DFT results

formula	symmetry	case	method	remark	result	measured
antiperovskite Ba3SnO	Pm-3m	-	DFT-LDA	-	volume 30.4 Å^3/atom	volume = 32.34 Å³/atom (diffraction)
Ti6SnPb	P-3, No. 147	3/3 superlattice	DFT (PBEsol)	-	electronic DOS in a window of about ±0.4 eV centered on the Fermi energy 1.457 states/eV per atom	-
CaO2	I4/mmm, No. 139	-	hybrid DFT (HSE06)	-	density 3.251 g cm⁻³; lattice parameter a 3.279 Å; lattice parameter c 6.848 Å; mean nearest-neighbour (NN) distance of calcium for a coordination number of 10 2.484 Å	density = 3.23 g/cm³, a = 3.55, c = 5.92 Å (C11)
Cr4CoRh	Pmma, No. 51	2/2 superlattice	PET-OMat-S (machine-learned potential)	-	formation energy from the elements 0.13 eV/atom	-
MnCoPtGa	F-43m	-	PET-OMat-S (machine-learned potential)	-	volume 13.5 Å^3/atom	-
MgFePdPt	Pmmm, No. 47	1/1 superlattice	PET-OMat-S (machine-learned potential)	-	volume 15.0 Å^3/atom	-
BaSr2CaIr4	Pm, No. 6	2/2 superlattice	DFT (PBEsol)	-	electronic DOS in a window of about ±0.4 eV centered on the Fermi energy 0.556 states/eV per atom	-
MgAlB4	P6/mmm	2 + 2 superlattice	OFR2	-	electronic DOS in a window of about ±0.4 eV centered on the Fermi energy 0.108 states/eV per atom	-
SrCaNi2Sn2Ge4	Aem2, No. 39	2/2 superlattice	PET-OMat-S (machine-learned potential)	-	G_H 25.78 GPa; Young's modulus (Voigt–Reuss–Hill average) 68.74 GPa; Voigt-Reuss-Hill Poisson ratio ν_VRH 0.333; speed of sound (longitudinal, polycrystalline) 4.104 km s⁻¹; transverse elastic wave velocity in the polycrystal 2.052 km s⁻¹; elastic Debye temperature θ_D 248.6 K	-
HfTiS4	P-3m1, No. 164	2/2 superlattice	rVV10	doubtful: the gap is so narrow that the bands may be inverted	electron band mass 0.95 m_0	-
CdPbZr6	P4/nmm	2 + 2 superlattice	DFT (PBEsol)	-	electronic DOS in a window of about ±0.4 eV centered on the Fermi energy 0.993 states/eV per atom	-
Ta6AlGa	Amm2, No. 38	1/1 superlattice	PET-OMAD-S (machine-learned potential)	-	volume 17.0 Å^3/atom	-
MgGa2Se4	P-42m, No. 111	-	DFT (r2SCAN)	-	calculated band gap E_g 1.72 eV	MgGa2Se4 (defect chalcopyrite-like, tetragonal, I-4): band gap = 2.96 eV (powder, 300 K, UV-Vis-NIR diffuse reflectance)
V2CoNiSi2	P-3m1, No. 164	2/2 superlattice	vdW-DF3-opt1	-	electronic DOS in a window of about ±0.4 eV centered on the Fermi energy 0.967 states/eV per atom	-
Sb	I41/amd, No. 141	-	PBEsol+D3(BJ)	-	electronic DOS in a window of about ±0.4 eV centered on the Fermi energy 0.520 states/eV per atom	-
Ba2Cu2BiAs	P-6m2, No. 187	1/1 superlattice	PET-MAD-S 1.6 (machine-learned potential)	-	elastic Debye temperature θ_D 219.5 K	-